DFT results

With LDA, we obtain for InGaSe2 (space group R3m) a bulk modulus K of 30 GPa.

Calculations on hexagonal manganese(II) sulfide (space group P63/mmc, No. 194) with HSEsol yield a magnetization M of 0.0 μ_B/atom.

Calculations on cubic perovskite YAlO3 (space group Pm-3m) with MACE-MPA-0+D3(BJ) (machine-learned potential) yield a Hill shear modulus of 137.8 GPa, a Young's modulus E in the Hill approximation of 337.0 GPa and a total energy with respect to the R-3c structure of 89.65 meV per atom.

Calculations on trigonal CdZn3S2Se2 (space group P3m1, No. 156) (at 6 GPa) with PET-OMAD-S (machine-learned potential) yield a cell volume per atom of 20 Å³ per atom.

With r²SCAN, we obtain for NaCl-type tin monosulfide a cell volume per atom of 25 Å³ per atom. Measurements on SnS (Fm-3m) find a volume of 24.39 Å³/atom (diffraction).

Calculations on trigonal Hg3S2Se (space group P31m, No. 157) with PET-OMat-S (machine-learned potential) yield a Hill shear modulus of 15.10 GPa, a Young's modulus E in the Hill approximation of 40.79 GPa, a C11 of 65.70 GPa, a C12 of 37.77 GPa, a C13 of 31.09 GPa and a C33 of 78.34 GPa.

Calculations on trigonal Al4PAs3 (space group P3m1, No. 156) with GGA-PBE yield a bulk modulus K of 71 GPa.

Calculations on tetragonal Al3SbAs2 (space group I-4m2, No. 119) with HSE06@PBE yield a calculated lowest direct band-gap energy E_dir of 1.844 eV.

With GGA-PBE, we obtain for orthorhombic WMoSiN (space group Pmm2, No. 25) a cell length a of 2.809 angstrom, a cell length b of 2.985 angstrom, a c-axis length of 6.161 angstrom, a theoretical density of 10.35 g cm⁻³ and an average nearest-neighbor distance ⟨dNN⟩ of 2.275 angstrom.

Calculations on hexagonal magnesium diboride with GGA-PBE yield a min. optical phonon freq. at Γ (imag. as negative) of 335.0 1/cm.

With GGA-PBE, we obtain for Na2CuGe2O6 (space group P21/c) a cell volume per atom of 15 Å³ per atom.

Calculations on tetragonal Pt2TiCu9 (space group P4/mmm, No. 123) with GGA-PBEsol yield a cell volume per atom of 12 Å³ per atom.

With SCAN, we obtain for cubic palladium ditelluride (space group Pa-3, No. 205) (remark: doubtful: it includes the strain energy of another functional's geometry) an E_form of -0.3 eV per atom. When PdTe2 (P-3m1) is measured, the formation enthalpy is -75.75 kJ/mol (298.15 K, solution calorimetry).

With WC, we obtain for trigonal SrAlSnH (space group P3m1, No. 156) (remark: doubtful: it includes the strain energy of another functional's geometry) an E_form of -0.5 eV per atom.

Calculations on orthorhombic SiGe (space group Ama2, No. 40) with GGA-PBEsol yield a min. optical phonon freq. at Γ (imag. as negative) of 64.42 1/cm.

Calculations on In2NP (space group P3m1) with SCAN (remark: doubtful: it includes the strain energy of another functional's geometry) yield an E_form of 0.0 eV per atom.

With GGA-PBEsol, we obtain for hexagonal W5Mo2N7 (space group P-6m2, No. 187) (+4.5% shear strain between [0001] and [11-20]) a density of states within about 0.4 eV of the Fermi energy of 0.522 states/eV per atom, a ΔE vs. the undeformed cell of 6.965 meV per atom and a stress in shear of 4.588 GPa.

With r²SCAN, we obtain for cementite (iron carbide) a density of states within about 0.4 eV of the Fermi energy of 0.586 states/eV per atom, a spin polarization near EF of -40.26 % and a maximum local spin moment of 2.532 Bohr magnetons.

Calculations on hexagonal Ti2PBr (space group P-6m2, No. 187) (-1% biaxial strain in the (0001) plane) with MS2 yield a density of states within about 0.2 eV of the Fermi energy of 0.496 states/eV per atom and a mean magnitude of the group velocity on the Fermi surface of 2.632 10⁵ m/s.

Calculations on rhombohedral Ru4GeSi3 (space group R3, No. 146) with GW (G₀W₀@PBE) (remark: doubtful: the step to a band edge, which was taken from another method's bands, may not hold here) yield a calculated energy band gap of 0.3 eV.

With GGA-PBE, we obtain for tetragonal TeSMo2O12 (space group I4mm, No. 107) a calculated lowest direct band-gap energy E_dir of 1.229 eV.

With GGA-PBEsol, we obtain for Mn2Co2N (space group Cmmm) a magnetization M of 1.3 μ_B/atom.

With GGA-PBEsol, we obtain for rock salt potassium bromide (remark: without LO-TO splitting) a highest phonon wavenumber at q = 0 (without LO–TO splitting) of 112 1/cm. Experiment gives KBr (Fm-3m) a highest zone-centre phonon of 115 cm⁻¹ (film, far-infrared transmission).

With GW (G₀W₀@PBEsol), we obtain for sinoite (disilicon dinitride oxide) (-1.2% biaxial strain in the (001) plane) a calculated lowest direct band-gap energy E_dir of 7.277 eV.